* AgAuIn2Te8 in P-1, No. 2: DFT-PBEsol density of states within about 0.4 eV of the Fermi level 0.510 states/eV per atom
* La4Ag2CdGa in R-3m, No. 166: DFT-r2SCAN volume 28.2 Å³/atom
* AgGaTe2 (silver gallium ditelluride) in I-42d, No. 122, under biaxial strain of +0.5% in the (001) plane: DFT-HSE06 volume 31.0 Å³/atom [experiment: unstrained AgGaTe2 (I-42d): volume = 29.51 Å³/atom (diffraction)]
* MnGeN2 (manganese germanium nitride) in P6_3/mmc, No. 194: DFT-r2SCAN density of states within about 0.2 eV of the Fermi level 0.269 states/eV per atom, spin polarisation near the Fermi level 6.67 %, shear modulus (Hill average) 121.0 GPa, Young's modulus (Hill average) 300.1 GPa, elastic constant C11 291.0 GPa, elastic constant C12 97.21 GPa
* Fe3Co2Pt4Ni3 in P2/m, No. 10: EAM (force field) bulk modulus 192 GPa
* CH4N2S (thiocarbamide) in P2_1/c, No. 14, 8 GPa: r2SCAN+D3(BJ) (remark: doubtful: two programs disagree under rVV10) electron effective mass 0.88 m_e
* IrMn in P4/mmm, No. 123: DFT-PBEsol density of states within about 0.4 eV of the Fermi level 0.984 states/eV per atom, largest spin moment on one atom 2.014 μB, orbital moment of the most magnetic element 0.060 μB
* InAl5P2Bi4 in Cm: PET-MAD-S 1.6 (machine-learned potential) bulk modulus 51 GPa
* CsGeO6Cl in P312: mBEEF electron effective mass 0.75 m_e
* Hf2MnSe3S3 in Cm, No. 8: r2SCAN+rVV10 (remark: doubtful: the gap is so narrow that the bands may be crossed or inverted) computed band gap 0.02 eV
* SnZnSeTe in P2_1/m, No. 11: DFT-HSE06 computed smallest direct gap 1.282 eV
* Sc3Ga2Al2N7 in R3m, No. 160: DFT-HSE06 computed band gap 1.81 eV
* Pb5TaSb3O15 in P3m1, No. 156: DFT-PBEsol hole mass (harmonic mean over directions) 5.148 m_e
* La6Bi3PSe2 in C2/m: DFT-PBEsol formation energy -1.46 eV/atom
* LiVC2O6 in R-3: DFT-r2SCAN lattice constant a 4.618 Å, lattice constant c 14.91 Å, density 3.218 g/cm³, mean distance to the nearest neighbour 1.446 Å
* ordered Hf0.25Zr0.75Se1.5Te0.5 in P3m1, No. 156, 1.5 GPa: DFT (LDA) density of states within about 0.4 eV of the Fermi level 0.242 states/eV per atom
* Mg4Rh2PtAu in R-3m: PET-OMAD-S (machine-learned potential) volume 15.2 Å³/atom
* Li3NbS2Se2 in Cc, No. 9, Cc ordering, 53% unlike pairs: MACE-MPA-0+D3(BJ) (machine-learned potential) volume 27.4 Å³/atom
* Ti3Ir2NiGa2Si in Amm2, No. 38: rev-vdW-DF2 computed band gap 0.00 eV
* alpha-oxygen (O), input structure in space group C2/c: DFT (LDA) bulk modulus 8 GPa [experiment: bulk modulus = 3.6 GPa (at 8 K, from the isothermal compressibility)]
* LiMgFeO3 in Imm2, No. 44: rigid-ion Morse (force field) bulk modulus 183 GPa
* SrIn in R-3m, No. 166, input structure in space group R-3m: DFT-PBEsol elastic constant C13 16.21 GPa, elastic constant C33 24.38 GPa, elastic constant C44 23.82 GPa, Poisson's ratio (Hill average) 0.246, longitudinal speed of sound in a polycrystal 2.996 km/s, transverse speed of sound in a polycrystal 1.740 km/s
* AlTeS in P2_1/c, No. 14, shear strain of +1.5% between the [010] and [001] directions: DFT-HSE06 (remark: doubtful) density of states within about 0.4 eV of the Fermi level 0.175 states/eV per atom
* BaGa4O7 in Pmn2_1, No. 31, under biaxial strain of +0.5% in the (001) plane: SevenNet-l3i5 (machine-learned potential) energy relative to the unstrained cell 0.207 meV/atom, mean in-plane stress, positive in tension 0.443 GPa
* MnHfF6 in R-3, No. 148: MACE-MPA-0 (machine-learned potential) (remark: doubtful) volume 17.9 Å³/atom
* MnCo2Pt9 in P4/mmm: DFT-HSE06 volume 14.8 Å³/atom
* ordered K0.5Na0.5AlGe in P4mm, No. 99: DFT-HSE06 computed band gap 0.00 eV
* Hf2N2O in I4/mmm, No. 139: MS0 computed band gap 2.23 eV
* ordered Zr0.5Ti0.5Si0.75Ge0.25Te in C2, No. 5: DFT-r2SCAN density of states within about 0.4 eV of the Fermi level 0.223 states/eV per atom
* Zr2Co2Ni in Immm, No. 71, under biaxial strain of -0.8% in the (001) plane: EAM (force field) volume 15.0 Å³/atom
* BaPbSc4O8 in F-43m: OFR2 hole mass (harmonic mean over directions) 1.820 m_e
* NaBaCdBi in F-43m, No. 216: DFT (LDA) (remark: doubtful) electron effective mass 0.79 m_e